FeCo₂Ni in C2/m, -1.5% uniaxial strain along [010]
functional: GGA-PBE
distance from Ni to its farthest first-shell neighbor: 2.524 Å
average lateral strain: 0.470 %

Li₄TaRh₃O₈ in R3̄m
functional: GGA-PBEsol
net magnetization: 0.12 μB per atom

vacancy-ordered double perovskite Cs₂WCl₆ in Fm3̄m
functional: GGA-PBEsol
theoretical density: 4.246 g/cm³
mean nearest-neighbor separation: 2.635 Å
a-axis lattice constant: 10.12 Å
average W-site bond length (6 nearest neighbors): 2.365 Å
measured: a = 10.326 Å (synchrotron powder X-ray diffraction)

AgZnSi in P6̄m2
functional: GGA-PBE
theoretical density: 6.521 g/cm³
mean nearest-neighbor separation: 2.603 Å
a-axis lattice constant: 4.304 Å
unit-cell parameter c: 9.586 Å
average Ag-site bond length (12 nearest neighbors): 2.963 Å

La4NiCu2Bi8 in I-42m
functional: GGA-PBE
net magnetization: 0.00 μB per atom

FeHg₃OF₆ in P6₃mc
functional: PBE+U
formation energy from the elements: -1.68 eV atom⁻¹

Mg₂Zn₃O₅ in R3m, at 2 GPa
functional: GGA-PBE
a-axis lattice constant: 3.254 Å
unit-cell parameter c: 39.62 Å
theoretical density: 4.453 g/cm³
mean nearest-neighbor separation: 1.983 Å
smallest first-neighbour distance of magnesium: 1.975 Å
distance from Mg to its farthest first-shell neighbor: 1.981 Å

LiTaO₃ in P4/mbm
functional: GGA-PBE
calculated minimum vertical band gap: 2.734 eV
measured: LiTaO3 (R3c): smallest direct gap = 4.9 eV (298 K)

Ag₅PdSn₂ in Pm
functional: GGA-PBEsol
theoretical density: 10.39 g/cm³
mean nearest-neighbor separation: 2.858 Å
a-axis lattice constant: 5.058 Å
unit cell dimension b: 4.703 Å
unit-cell parameter c: 5.935 Å
conventional unit-cell parameter β: 90.11 deg

Mg₅ZnO₆ in C2/m, -2% biaxial strain in the (001) plane
functional: GGA-PBE
atomic volume: 9.4 Å3/atom

Fe₅Mn in P3̄m1
functional: GGA-PBEsol
remark: doubtful
average DOS within approximately ±0.2 eV of the Fermi level: 1.539 states/eV per atom
spin polarization near the Fermi level: 8.79 %
maximum atom-resolved spin moment: 1.260 μB

HfSSe in P3m1, +3% biaxial strain in the (0001) plane
functional: LDA
strain energy per atom: 18.66 meV atom⁻¹
mean in-plane normal stress in the tension-positive convention: 4.305 GPa

SnSi₄C₅ in I4̄m2, +1.5% biaxial strain in the (100) plane
functional: GFN1-xTB (tight binding)
atomic volume: 11.9 Å3/atom

Mg₂CdZnSe₄ in Pm, -2% uniaxial strain along [100]
functional: revPBE
calculated minimum vertical band gap: 1.708 eV

Ga₄PSb₃ in Pmm2, on the lattice of In4PSb3
functional: r²SCAN
compression modulus: 18 GPa

Mn₂As in P4/nmm
functional: GGA-PBEsol
atomic volume: 13.1 Å3/atom
measured: volume = 14.86 Å³/atom (diffraction)

Co7Cu3 in Amm2
functional: MEAM (force field)
compression modulus: 188 GPa

WZrTe₄, atomically thin sheet
functional: GGA-PBE
formation energy from the elements: -0.36 eV atom⁻¹

AlB₇N₈ in Cm
functional: GFN1-xTB (tight binding)
atomic volume: 6.5 Å3/atom

PbSn₄S₅ in I4/mmm, -1% uniaxial strain along [001]
functional: MACE-MPA-0 (machine-learned potential)
atomic volume: 25.4 Å3/atom

AlB₂N₂Sb in Cm
functional: HSE
calculated minimum vertical band gap: 1.788 eV

Mo2S3Se in P3m1, -2% uniaxial strain along [0001]
functional: PBE+D3(BJ)
average lateral strain: 0.104 %

rock-salt CsBr, -1.5% biaxial strain in the (001) plane
functional: GGA-PBE
remark: without LO-TO splitting
highest phonon wavenumber at q = 0 (without LO–TO splitting): 72 cm⁻¹
measured: unstrained CsBr (Pm-3m): highest zone-centre phonon = 76.39 cm⁻¹ (measured phonon dispersion)

Ti₂W₃ in C2/m
functional: GGA-PBEsol
atomic volume: 15.7 Å3/atom